Simulation summary

PBEsol run on MnRh2Al4 (space group P4/mmm), on the lattice of MnRh2Cd4 finished: magnetization M = 0.0 μ_B/atom
TPSSh run on CsHgInCl6 (space group P312) finished: calculated minimum vertical band gap = 3.822 eV
HSE06+D3 run on PtZr2S6 (space group No. 162) finished: calculated bandgap energy = 2.1 eV
PBEsol run on CoFeAs (space group F-43m) finished: density of states within about 0.2 eV of the Fermi energy = 1.208 states/eV per atom, average electron speed at the Fermi level = 2.689 10⁵ m/s, spin polarization ratio near the Fermi energy = -60.29 %, largest atomic spin magnetic moment = 1.171 μ_B
HSE06+D3 run on C6H4Br2S (space group No. 14), under an applied pressure of 0.5 GPa finished: calculated bandgap energy = 3.6 eV
PBEsol run on Pd3V (space group No. 194) finished: magnetization M = 0.0 μ_B/atom
LDA run on SnCo (space group No. 221), in the CoAl lattice finished: bulk elastic modulus = 515 GPa
GFN1-xTB (tight binding) run on Ti4AlN4 (space group I4/m) (remark: without LO-TO splitting) finished: maximum zone-center phonon frequency (no LO-TO splitting) = 467 cm⁻¹
CHGNet 0.3.0+D3(BJ) (machine-learned potential) run on ordered CdS0.75Se0.25 (space group No. 6), shear strain of +4.5% between the [100] and [001] directions finished: E_strain = 0.931 meV per atom, τ = 0.257 GPa
MACE-MPA-0 (machine-learned potential) run on NiCaPH (space group No. 186) finished: C44 = 32.65 GPa, Poisson's ratio ν_H in the Hill approximation = 0.319, polycrystalline longitudinal elastic wave velocity v_l = 5.718 km s⁻¹, v_t (polycrystal) = 2.951 km s⁻¹, Debye temperature from elastic wave velocities = 398.8 K
r2SCAN run on UPt4B (space group P6/mmm), +1% biaxial strain in the (11-20) plane (remark: doubtful) finished: mean in-plane stress (negative in compression) = 2.958 GPa
WC run on tungsten (W), -2.25% axial strain in the [111] direction finished: volume per atom = 16 A^3/atom; vs expt.: unstrained W (Im-3m): volume = 15.85 Å³/atom (298 K, diffraction)
rigid-ion Morse (force field) run on dibarium trisilicate (Ba2Si3O8) (space group No. 4), -1.5% (001) biaxial strain finished: E_strain = 1.523 meV per atom, mean in-plane stress (negative in compression) = -1.034 GPa
r2SCAN run on Zn2CuCdO4 (space group No. 10) finished: density of states within about 0.2 eV of the Fermi energy = 0.414 states/eV per atom
r2SCAN run on NiAs-type SnIr, under an applied pressure of 12 GPa finished: change in cell volume = -5.878 %
r2SCAN-L run on LiH3O2 (space group C2/m), -1.5% biaxial strain in the (001) plane finished: calculated bandgap energy = 5.3 eV